Simulation summary

TaV2W2 [I4/mmm] was studied in r2SCAN, where its ΔHf equals -0.04 eV atom⁻¹.
Within r2SCAN, TiMnSi [P-62m] (no spin) is found to have a volume of 12.8 Å3/atom.
Al9Ca4Mg3Y2 [R-3m] (no spin) was studied in r2SCAN, where its volume equals 22.1 Å3/atom.
Within r2SCAN, LuPtIn [Pnma] is found to have a ΔHf of -1.06 eV atom⁻¹.
Within r2SCAN, Dy2TeS2 [P-3m1] is found to have a ΔHf of -2.16 eV atom⁻¹.
Within r²SCAN+rVV10, AgSbSe3Tl2 [P213] is found to have a total magnetic moment per atom of 0.00 μB/atom.
CaPbSr [P4/nmm] was studied in r2SCAN, where its total magnetic moment per atom equals 0.00 μB/atom.
CoTi2V [Fm-3m] was studied in r2SCAN, where its volume equals 14.3 Å3/atom.
Within HSE06, half-Heusler BiRhZr is found to have a calculated Eg of 1.34 eV.
Within r²SCAN+U, CrF5Ti [C2/c] is found to have a spin polarisation of the current along its most favourable direction of 0.0 %, a largest altermagnetic band splitting of 0.00 eV and an avg. altermagnetic splitting ΔE_avg of 0.000 eV.
CsF4Mn [P4/n] was studied in r²SCAN+rVV10, where its ΔHf equals -3.06 eV atom⁻¹.
Al3CaNi2 [P6/mmm] was studied in PBE, where its volume equals 16.5 Å3/atom.
Within r2SCAN, Al2CoNa3O6 [C2/m] is found to have a volume of 9.3 Å3/atom.
Pb5Sr3 [Cmcm] (no spin) was studied in PBE, where its density ρ equals 7.81 g/cc, its E_coh per atom equals 2.89 eV atom⁻¹ and its DOS at the Fermi level equals 0.46 per eV per atom.
F11K3Si2 [C2/m] was studied in HSE06, where its calculated smallest direct gap equals 10.01 eV.
Within r2SCAN, Ge3MgMn2Ni3 [Pnma] is found to have a FM stabilisation energy with both spin configurations on a common structure of -25.5 meV per magnetic atom, a change in ferromagnetic stabilization energy per 1% increase in volume of -1.94 meV per magnetic atom, a relative volume excess of the ferromagnetic state over the antiparallel spin state of -0.44 % and a moment magnitude with parallel spin alignment relative to that with antiparallel alignment of 0.98.
Ce2Mn2Cu6Zn9 [R-3m] was studied in PBE, where its total magnetic moment per atom equals 0.00 μB/atom.
Within r2SCAN, ISbSe [Pnma] is found to have a ΔHf of -0.36 eV atom⁻¹. Experimentally, it has a formation enthalpy of -77.31 kJ/mol, or -0.2671 eV/atom (powder, 298 K, electromotive force).
Within r2SCAN, U2OsB6 [Pbam] is found to have a maximum atomic magnetic moment μ_max of 1.64 Bohr magnetons, a magnetization of 0.00 T, an absolute DOS spin polarization at EF of 0.0 % and an energy of the lowest non-ferromagnetic order relative to the ferromagnetic state of -28 meV per magnetic atom.
Within HSE06, AcCl4La3O4 [Pmm2] is found to have a ΔHf of -3.33 eV atom⁻¹.
AgTeTl [P-62m] was studied in PBE, where its calculated Eg equals 0.00 eV.
F39K35 [P2/m] (no spin) was studied in r²SCAN+rVV10, where its bulk modulus B0 equals 21 GPa.
Within r2SCAN, CuFeSe2 [P-42m] is found to have a density ρ of 5.52 g/cc and an E_coh per atom of 3.77 eV atom⁻¹. Experimentally, CuFeSe2 (eskebornite, Pm-3m) has a density of 5.44 g/cm³ (calculated from X-ray cell).
CTaW3 [P4/nmm] (no spin) was studied in r2SCAN, where its volume equals 14.1 Å3/atom.